DFT results

| compound | space group | system | functional | result | measured |
|---|---|---|---|---|---|
| PbBiTe4 | P-3m1 | temperature: 600, bands: hse06, carriers: holes, doping: 19 | AMSET without the carriers' screening of phonons (r2SCAN's bands fitted to HSE06's, with spin-orbit coupling) | mobility of holes at 600 K by AMSET 26 cm²/(V s); mobility of holes at 600 K by AMSET along the second-best axis 30 cm²/(V s); share of polar phonons in the pure crystal's scattering of holes at 600 K 81 %; rate at which polar phonons scatter holes in the pure crystal at 600 K 122.8 per ps; mobility with 10¹⁹ holes per cm³ at 600 K by AMSET 25 cm²/(V s); conductivity with 10¹⁹ holes per cm³ at 600 K by AMSET 73 S/cm | - |
| cubic germanium nitride | I4̄3d | - | r2SCAN+rVV10 | density 5.78 g/cm³; energy above competing phases 43 meV/atom; cohesive energy 4.63 eV/atom | Ge3N4 (rhombohedral, R-3): density = 5.25 g/cm³ (pycnometry) |
| cubic Ti₃NbN₄(100) | Pm3̄m | - | r²SCAN | surface energy 1.49 J/m2 | - |
| tetragonal TlLaGa₄I₈ | I4̄ | - | r2SCAN+rVV10 | volume 36.0 Å³/atom | - |
| MoZn5 | P-3m1 | - | r²SCAN | net magnetic moment 0.00 μB/atom | - |
| BaCdOS | P63mc | - | mBJ | calculated excess of the least direct gap over the band gap in mBJ 0.00 eV | - |
| cubic CoScTe | F4̄3m | - | r²SCAN | density 7.05 g/cm³; energy above competing phases 148 meV/atom; cohesive energy 4.45 eV/atom | - |
| B20 RhSn(201) | - | - | r²SCAN | work function 4.56 eV | - |
| Rb2GeBr6 | Fm-3m | (311) surface | r2SCAN+rVV10 | surface energy 0.24 J/m2 | - |
| hexagonal barium platinate | P6₃cm | - | r²SCAN | bulk modulus 78 GPa | - |
| orthorhombic cadmium diphosphide | Pna2₁ | - | TASK | calculated excess of the least direct gap over the band gap in TASK 0.26 eV | - |
| rhombohedral sodium niobate | R3̄ | - | r2SCANh | volume 12.9 Å³/atom | NaNbO3 (Pbcm): volume = 11.89 Å³/atom (diffraction) |
| Mg6Pt5H7 | C2/m | (111) surface | r²SCAN | work function 3.86 eV | - |
| LaZn10Al | I41/amd | (210) surface | r²SCAN | work function 4.10 eV | - |
| orthorhombic osmium ditelluride | Pnma | - | r²SCAN | density 10.42 g/cm³; energy above competing phases 63 meV/atom; cohesive energy 4.30 eV/atom | - |
| cubic LaCu₇O₁₂ | Im3̄ | - | Boltzmann equation in r2SCAN+U | mean width of the phonons, as a share of their frequency, in r2SCAN+U at 300 K 0.9 % | - |
| trigonal Li₅Ga₂Al₂(011̄2) | P3̄m1 | - | PBEsol | surface energy 0.90 J/m2 | - |
| tetragonal InGaTe₅(101) | I4̄ | - | r²SCAN | surface energy 0.27 J/m2 | - |
| tetragonal SrIr₂CdBi₂ | P4̄m2 | - | r²SCAN | net magnetic moment 0.00 μB/atom | - |
| orthorhombic lead palladium oxide | Pccm | - | r2SCAN with spin-orbit coupling | inversion energy by r2SCAN (negative if inverted) 0.46 eV | - |
| hexagonal TaMoAs₂(101̄0) | P6̄m2 | - | r²SCAN | surface energy 1.91 J/m2 | - |
| monoclinic CsRbAl₆Ge₂Sb₄ | Pm | - | HSE06 | volume 30.0 Å³/atom | - |
| tetragonal Os₃GaAlGe₃ | P4̄ | - | r²SCAN | net magnetic moment 0.00 μB/atom | - |
| monoclinic K₄Pd₂PoSe₂S(001) | Cm | - | r2SCAN+rVV10 | surface energy 0.32 J/m2 | - |